BaCo2O4 (space group Imm2, No. 44) / r²SCAN+U / theoretical VBM–CBM gap 1.40 eV
Ga3PSe3 (space group Pc) / HSE06 hybrid DFT / theoretical VBM–CBM gap 1.91 eV
Zr3N2Se2Br2 (space group P-3m1, No. 164), start: r²SCAN / GW (G0W0@r²SCAN) / theoretical VBM–CBM gap 1.13 eV
BaCuSF (space group P4/nmm) / HSE06 hybrid DFT / theoretical VBM–CBM gap 2.76 eV [measured: optical gap 3.2 eV (at about 300 K)]
nickel(II) chromite (space group I4_1md, No. 109) / r2SCAN meta-GGA / theoretical VBM–CBM gap 1.01 eV [measured: NiCr2O4 (spinel, Fd-3m): optical gap 1.8 eV (ceramic, 298 K, direct-transition plot, UV-Vis absorption)]
NaVMoCl6 (space group P312, No. 149) / DFT (PBE) / theoretical VBM–CBM gap 0.71 eV
Ac2TiO2N2 (space group Imm2, No. 44) / r²SCANh / theoretical VBM–CBM gap 2.39 eV
BaTl3InPo3 (space group Fmm2, No. 42) / HSE06 hybrid DFT / theoretical VBM–CBM gap 0.20 eV
MgP2 (space group P2_1/c, No. 14) / r2SCAN meta-GGA / theoretical VBM–CBM gap 1.19 eV
VO(OH) (space group Pnma) / HSE06 hybrid DFT / theoretical VBM–CBM gap 2.40 eV
La2NiSnO6 (space group P21/c) / r2SCAN meta-GGA / theoretical VBM–CBM gap 2.70 eV
TlAuS2 (space group P4/mbm) / HSE06 hybrid DFT / theoretical VBM–CBM gap 0.59 eV
Na2ZnGeO4 (space group Pc, No. 7) / HSE06 hybrid DFT / theoretical VBM–CBM gap 4.54 eV
LaTeF (space group P4/nmm, No. 129) / HSE06 hybrid DFT / theoretical VBM–CBM gap 1.29 eV
RaMnO2 (space group P4_12_12, No. 92) / r²SCAN+U / theoretical VBM–CBM gap 1.68 eV
RbZnP (space group P6_3/mmc, No. 194) / HSE06 hybrid DFT / theoretical VBM–CBM gap 1.50 eV